Q: What does PET-OMat-S+D3(BJ) (machine-learned potential) give for cadmium telluride (CdTe) (+1.2% strain applied along the [001] axis)?
A: The volume per atom is 34.8 Å^3/atom.
Experiment gives unstrained CdTe (F-43m) a volume of 34.01 Å³/atom (diffraction).